Calculated properties

MnPt2O6 (space group Pnnm, orthorhombic) by r²SCAN+U -> ρ 9.71 g/cm³, formation energy with respect to competing phases 11 meV/atom
high-pressure vanadyl diphosphate by r²SCAN -> heat of formation -2.5 eV/atom
MgSiSe3 (space group Cmc2_1, orthorhombic) by HSE -> calculated direct gap E_g^dir 2.06 eV, calculated band gap including spin-orbit coupling 2.01 eV
CuAl3PN5 (space group C222_1, orthorhombic) by r²SCAN -> average volume per atom 10 Å^3/atom
FeSiAsP (space group Pnma, orthorhombic) by G0W0 from r²SCAN (with r²SCAN's spin-orbit coupling added) -> calculated lowest direct G₀W₀ quasiparticle gap including SOC 0.67 eV, calculated G₀W₀+SOC gap difference E_g(direct) − E_g(fundamental) 0.10 eV
pyrochlore yttrium hafnate by r²SCAN -> average volume per atom 13 Å^3/atom
Bi3AsTe6 (space group R3m, rhombohedral) by the study of doping limits (r²SCAN+rVV10, against HSE06's band edges) -> n-type doping limit (E_CBM − E_F) 0.12 eV, p-type dopability limit above the valence band edge 0.11 eV
Zn2AsBr(010) surface (space group Pna2_1, orthorhombic) by r²SCAN+rVV10 -> surface energy 0.4 J/m²
SrH2Te2O8 (space group P2_1/c, monoclinic) by HSE -> calculated direct gap E_g^dir 4.27 eV
SrBiZnVO6 (space group Pnma, orthorhombic) by r²SCAN -> average volume per atom 15 Å^3/atom
AuGa24B7N32 (space group P1, triclinic) by HSE -> ρ 5.90 g/cm³
As2Te3 (diarsenic tritelluride) (space group Pnma, orthorhombic) by r²SCAN+D4 -> average volume per atom 33 Å^3/atom [lab value: As2Te3 (C2/m): volume 28.25 Å³/atom (diffraction)]
CoIrZnAl (space group F-43m), (110) surface by RPBE -> H adsorption energy (RPBE) -0.53 eV, RPBE-calculated adsorption energy E_ads for OH -0.55 eV, DFT-RPBE adsorption energy of atomic hydrogen minus that of OH 0.02 eV
BaTmCuS3 (space group Pnma, orthorhombic) by r²SCAN -> average volume per atom 23 Å^3/atom
Tl4Ru4O13 (space group Pmma) by r²SCAN -> elastic shear modulus 83 GPa, elastic modulus 210 GPa
RbAg2Se2 (space group Cm) by r²SCAN -> ρ 5.37 g/cm³, formation energy with respect to competing phases 72 meV/atom